First-principles data

We ran rigid-ion Morse (force field) on CaZnO2 (R-3m) (R3m order with 50% unlike pairs) and found that its atomic volume is 11.3 A^3/atom.
We ran GGA-PBE on MgZn$_7$O$_8$ (R3m) (-1% biaxial strain in the (10-10) plane) and found that its atomic volume is 12.2 A^3/atom.
We ran GGA-PBE on MoMnN (C2/c) and found that its atomic volume is 11.1 A^3/atom.
When SnZn$_2$O$_3$ (P3m1) is calculated with MACE-MPA-0 (machine-learned potential), the atomic volume is 14.4 A^3/atom.
When TaVN$_2$ (P$\bar{6}$) (+0.75% uniaxial strain along [0001]) is calculated with GGA-PBE, the atomic volume is 10.5 A^3/atom.
We ran r2SCAN+D3(BJ) on In$_2$NAs (P$\bar{4}$m2) and found that its atomic volume is 21.1 A^3/atom.
We ran GFN1-xTB (tight binding) on Ga8P3NAs4 (R3m) and found that its atomic volume is 22.0 A^3/atom.
When rhombohedral LiNbO$_3$ (R3c) (-0.75% biaxial strain in the (0001) plane) is calculated with GGA-PBE, the atomic volume is 10.8 A^3/atom. Experimentally, unstrained LiNbO3 (R3c) has a volume of 10.55 Å³/atom (diffraction).
We ran LDA on H$_2$O (P4$_2$nm) and found that its atomic volume is 5.2 A^3/atom. When H2O (R-3) is measured, the volume is 8.32 Å³/atom (diffraction).
We ran r2SCAN+rVV10 on ScBiAl$_2$O$_6$ (R3) and found that its atomic volume is 10.3 A^3/atom.
We ran r2SCAN+SOC on CoAl (P213) and found that its atomic volume is 11.8 A^3/atom.
We ran PET-OMat-S (machine-learned potential) on InGaAsSb (Pmm2) and found that its atomic volume is 29.9 A^3/atom.
When PtNiGeSi (Pm) (+2% biaxial strain in the (100) plane) is calculated with GGA-PBEsol, the atomic volume is 14.3 A^3/atom.
We ran CHGNet 0.3.0 (machine-learned potential) on SrFeCO$_2$ (P4/mmm) (+1.5% uniaxial strain along [001]) and found that its atomic volume is 12.3 A^3/atom.
When TaVSe$_5$ (I4mm) is calculated with r²SCAN, the atomic volume is 36.8 A^3/atom.
We ran r²SCAN on InTe-I and found that its atomic volume is 33.3 A^3/atom. Experiment gives InTe (Fm-3m) a volume of 29.22 Å³/atom (diffraction).